{"formula": "trigonal Ti-Co-Ni-Ga compound Ti2Co8NiGa", "sg": "P3m1, no. 156", "xc": "r²SCAN", "remark": "doubtful", "net magnetic moment [μB per atom]": 0.9}
{"formula": "orthorhombic manganese aluminum silicide Mn3Al2Si", "sg": "Cmmm, no. 65", "xc": "r²SCAN", "net magnetic moment [μB per atom]": 1.2}
{"formula": "hexagonal Nb-Al-Co compound NbAlCo", "sg": "P6_3/mmc, no. 194", "case": "at the lattice parameters of NbRuCo", "xc": "LDA", "net magnetic moment [μB per atom]": 0.0}
{"formula": "Ni3Pb", "sg": "Pm-3m", "case": "on the lattice of Pd3Pb", "xc": "AM05", "net magnetic moment [μB per atom]": 0.0}
{"formula": "tetragonal cobalt indium antimonide Co6InSb", "sg": "P4/mmm, no. 123", "xc": "SCAN+rVV10", "net magnetic moment [μB per atom]": 1.3}
{"formula": "trigonal U-Re-Os-Al compound U4ReOsAl6", "sg": "P-3m1, no. 164", "case": "+4.5% [0001] uniaxial strain, lateral dimensions fixed", "xc": "r²SCAN", "net magnetic moment [μB per atom]": 0.9}
{"formula": "rhombohedral nickel chromium tin oxide NiCr2SnO6", "sg": "R3, no. 146", "case": "ε_biax = -0.75% in the (11-20) plane", "xc": "r²SCAN", "net magnetic moment [μB per atom]": 0.4}
{"formula": "rhombohedral VMoS2Te2", "sg": "R3m, no. 160", "xc": "r²SCAN+D3(BJ)", "net magnetic moment [μB per atom]": 0.2}
{"formula": "trigonal Sr2CoZnO2Se2", "sg": "P3m1, no. 156", "xc": "LDA", "net magnetic moment [μB per atom]": 0.4}
{"formula": "BaCrF6", "sg": "Fm-3m", "case": "spins parallel", "xc": "r²SCAN", "net magnetic moment [μB per atom]": 0.2}
{"formula": "tetragonal silver thallium cobalt chloride AgTlCoCl4", "sg": "I-4, no. 82", "case": "120-degree spiral spin configuration", "xc": "HSE06", "net magnetic moment [μB per atom]": 0.0}
{"formula": "orthorhombic Co-Ni-Cu compound CoNi4Cu3", "sg": "Cmmm, no. 65", "xc": "r²SCAN+rVV10", "net magnetic moment [μB per atom]": 0.5}
{"formula": "FeGa", "sg": "Pm-3m", "case": "on the lattice of AgGa", "xc": "PBEsol", "net magnetic moment [μB per atom]": 1.3}
{"formula": "rhombohedral chromium sulfide Cr2S3", "sg": "R-3c, no. 167", "xc": "v2-sregTM", "net magnetic moment [μB per atom]": 0.0}
{"formula": "cubic perovskite KMnCl3", "case": "ε_biax = -3% in the (111) plane", "xc": "HISS", "net magnetic moment [μB per atom]": 0.0}
{"formula": "cubic beryllium iron silicide BeFe2Si", "sg": "Fm-3m, no. 225", "xc": "OFR2", "net magnetic moment [μB per atom]": 0.3}
{"formula": "tetragonal calcium chromium oxide Ca2CrO4", "sg": "I4/mmm, no. 139", "xc": "TASK", "net magnetic moment [μB per atom]": 0.3}
{"formula": "tetragonal Hf-Fe-Ir compound HfFeIr2", "sg": "P4/mmm, no. 123", "xc": "r²SCAN", "remark": "doubtful: it relaxed to a cell whose proportions differ from the given one's by over 8%", "net magnetic moment [μB per atom]": 0.9}
{"formula": "trigonal Co-Pt-Ni compound CoPtNi", "sg": "P3m1, no. 156", "case": "(11-20)-plane biaxial strain: +3%, cell clamped out of plane", "xc": "r²SCAN", "net magnetic moment [μB per atom]": 1.0}
{"formula": "hexagonal Co-Pd-Ni compound Co4PdNi", "sg": "P-6m2, no. 187", "xc": "HSEsol", "net magnetic moment [μB per atom]": 1.5}
{"formula": "rhombohedral magnesium lanthanum iron selenide MgLa2FeSe6", "sg": "R-3, no. 148", "xc": "PBEsol", "net magnetic moment [μB per atom]": 0.1}
{"formula": "hexagonal Co-Ni-Pt compound CoNiPt2", "sg": "P-6m2, no. 187", "case": "at the lattice parameters of CoNiCu2", "xc": "SOGGA", "net magnetic moment [μB per atom]": 0.7}
{"formula": "hexagonal Co-Ni compound CoNi5", "sg": "P-62m, no. 189", "case": "(0001)-plane biaxial strain: +2%, cell clamped out of plane", "xc": "TM", "net magnetic moment [μB per atom]": 0.9}
{"formula": "tetragonal mercury manganese telluride HgMn6Te7", "sg": "I-4m2, no. 119", "case": "at the lattice parameters of HgZn6Te7", "xc": "r²SCAN", "net magnetic moment [μB per atom]": 2.1}
{"formula": "orthorhombic hafnium chromium molybdenum nitride Hf2CrMoN2", "sg": "Amm2, no. 38", "xc": "r²SCAN", "remark": "doubtful: the run may have ended in a false, metastable or unconverged electronic or spin state", "net magnetic moment [μB per atom]": 0.5}
{"formula": "tetragonal Cr-Au compound CrAu3", "sg": "I4/mmm, no. 139", "xc": "r²SCAN", "net magnetic moment [μB per atom]": 0.0}
{"formula": "tetragonal Cr-Pt-Bi compound CrPt6Bi", "sg": "P4/mmm, no. 123", "xc": "r²SCAN", "net magnetic moment [μB per atom]": 0.5}
{"formula": "hexagonal La-Gd-Cd compound LaGd3Cd12", "sg": "P-6m2, no. 187", "xc": "HSE06", "net magnetic moment [μB per atom]": 1.4}
{"formula": "tetragonal Fe-Pd-Ag compound FePd2Ag", "sg": "P4/mmm, no. 123", "xc": "LDA", "net magnetic moment [μB per atom]": 0.9}
{"formula": "monoclinic Co-Ni-Pd compound Co2Ni3Pd3", "sg": "P2/m, no. 10", "case": "-2% strain applied along the [010] axis", "xc": "r²SCAN", "net magnetic moment [μB per atom]": 0.9}
{"formula": "Fe3Sn", "sg": "Pm-3n", "xc": "LAK", "net magnetic moment [μB per atom]": 2.1, "measured": "Fe3Sn (P63/mmc): net moment = 1.7 μB/atom (at 2 K, by SQUID magnetometry, on a single crystal)"}
{"formula": "cubic Ni-Cd compound Ni7Cd", "sg": "Fm-3m, no. 225", "case": "at the lattice parameters of Ni7Zn", "xc": "r²SCAN", "remark": "doubtful", "net magnetic moment [μB per atom]": 0.5}